When Mn2FeNi3 (Pmmm) (+4.5% shear strain between [010] and [100]) is calculated with RPBE, the magnetic moment is 1.95 μB/atom.
When TaW (No. 65) is calculated with GGA-PBE, the density of states within about 0.2 eV of the Fermi level is 0.754 states/eV per atom and the mean Fermi velocity is 6.372 10⁵ m/s.
We ran GGA-PBEsol on Sc2InGaAl2N6 (No. 5) and found that its volume is 10.3 Å³/atom.
We ran GFN1-xTB (tight binding) on AlB3N4 (No. 44) (pressure: 3 GPa) (remark: doubtful) and found that its hole mass (harmonic mean over directions) is 1.336 m_e.
When GaAl4P3As2 (No. 44) (+1% biaxial strain parallel to (001)) is calculated with GGA-PBE, the lattice constant a is 3.997 Å, the lattice constant b is 19.98 Å, the lattice constant c is 5.542 Å, the density is 3.155 g/cm³, the mean distance to the nearest neighbour is 2.411 Å and the shortest distance from P to its first shell of neighbours is 2.394 Å.
When ordered Sn1.5Si0.5Pb (No. 8) is calculated with r²SCAN, the formation energy is 0.16 eV/atom.
When SiO2 (No. 70) (-0.5% biaxial strain parallel to (001)) is calculated with PET-OMAD-S (machine-learned potential), the energy relative to the unstrained cell is 0.272 meV/atom and the mean in-plane stress, positive in tension is -0.630 GPa.
We ran PET-OMat-S (machine-learned potential) on Cd2SeTe (P3m1) and found that its volume is 33.1 Å³/atom.
When BaCu2Se2 (I4/mmm) is measured, the volume is 21.52 Å³/atom (diffraction). When BaCu2Se2 (No. 139) is calculated with LDA, the volume is 20.3 Å³/atom.
We ran LDA on Fe2Ni3Zn (No. 123) and found that its density of states within about 0.4 eV of the Fermi level is 1.723 states/eV per atom and its largest spin moment on one atom is 0.001 μB.
We ran GGA-PBE on YVO2Se2 (No. 115) and found that its lattice constant a is 3.664 Å, its lattice constant c is 9.140 Å, its density is 4.464 g/cm³, its mean distance to the nearest neighbour is 2.240 Å, its shortest distance from O to its first shell of neighbours is 2.145 Å and its longest distance from O to its first shell of neighbours is 2.145 Å.
When HfGeO4 (P-4m2) is calculated with LDA (remark: doubtful), the hole mass (harmonic mean over directions) is 1.490 m_e.